Computed values

- HfSnO3 (space group P21/c): r2SCAN V/N 14.1 Å3/atom
- Fe5Ca6Ge5O24 (space group I41/a): r²SCAN+U V/N 11.8 Å3/atom
- Fe2O3 (space group C2/m): r²SCAN+U+rVV10 V/N 11.0 Å3/atom; vs measured: Fe2O3 (R-3c): volume = 10.06 Å³/atom (diffraction)
- Sr2Ag2SeSF2 (space group R3m): r²SCAN+rVV10 shear modulus μ 28 GPa, Young's modulus 73 GPa
- Ba3V6O17(O2) (space group P1): r2SCAN energy above the convex hull of competing phases 46 meV atom⁻¹, E_coh 5.84 eV atom⁻¹
- Os3NiY2Si4 (space group P-4m2): r2SCAN bulk modulus K 169 GPa
- NiSr4Ge3Te4O24 (space group P312): r2SCAN total magnetic moment per atom 0.00 μB/atom
- WMgLaKO6 (space group Pc): r2SCAN shear modulus μ 69 GPa, Young's modulus 177 GPa
- half-Heusler FeNbSb: r2SCAN D_calc 8.64 g/cm³, energy above the convex hull of competing phases -19 meV atom⁻¹, E_coh 4.80 eV atom⁻¹
- CsGaTe2 (space group I4/mcm): r²SCAN+rVV10 V/N 36.5 Å3/atom; vs measured: CsGaTe2 (C2/c): volume = 38.40 Å³/atom (diffraction)
- Bi4InTi3Cs (space group P6/mmm): r²SCAN+rVV10 bulk modulus K 30 GPa
- (331)-oriented cubic Laves phase Ni2La surface, without spin polarization: r2SCAN (remark: perhaps lowered by a distortion) surface formation energy 1.07 J m-2
- AlAu3Hf4N2 (space group P-3m1): r2SCAN bulk modulus K 162 GPa
- CdCl2 (space group R-3m): an optimally tuned hybrid (PBE-based, with a spin-orbit correction) excess of the minimum direct energy gap over Eg as predicted by the optimally tuned hybrid 0.19 eV
- MnMgO2 (space group R-3m): r²SCAN+U oxygen evolution overpotential η 0.76 V, Gibbs free energy change for converting adsorbed OH to adsorbed O 1.41 eV, ΔG_OH* 0.73 eV, absolute deviation of the OH* → O* reaction free energy from 1.6 eV 0.19 eV
- VGaO4 (space group P-1): HSE06 total magnetic moment per atom 0.00 μB/atom
- (100)-oriented HgCu surface (space group P4/nmm): r2SCAN surface formation energy 0.62 J m-2
- In2SeS2 (space group Cm): the study of doping limits (r²SCAN+rVV10, against HSE06's band edges) VBM-referenced Fermi energy at the hole-doping limit 0.44 eV, EC − EF at the n-type doping limit -0.50 eV
- (10-11)-oriented Hf5Sb3As surface (space group P63/mcm): r2SCAN (remark: perhaps lowered by a distortion) surface formation energy 1.02 J m-2
- Si2O3Te (space group P21): r²SCAN+rVV10 total magnetic moment per atom 0.00 μB/atom
- (111)-oriented Ni12Si surface (space group Im-3): r2SCAN work function 4.68 eV
- AlSi6C6NH (space group P-3m1), orbitals: Al C H N Si: r²SCAN+rVV10 proportion of nitrogen s states at the top of the valence band of a free-standing single layer 0.00 %, relative N-p weight at the valence band edge of the isolated layer 0.00 %, proportion of silicon s states at the top of the valence band of a free-standing single layer 3 %, relative Si-p weight at the valence band edge of the isolated layer 32 %, proportion of aluminum s states at the bottom of the conduction band of a free-standing single layer 2 %, monolayer CBM Al(p) fraction 1 %
- (001)-oriented W2Ge surface (space group P4/mmm), slab: large: r2SCAN energy of adsorption of H2O (r²SCAN meta-GGA) -0.28 eV, energy of adsorption of NH3 (r²SCAN meta-GGA) -0.69 eV, r²SCAN relative adsorption energy ΔΔE_ads(H2O − NH3) 0.41 eV
- Pt2Zn (space group I4/mmm), (103) surface: r2SCAN surface formation energy 1.54 J m-2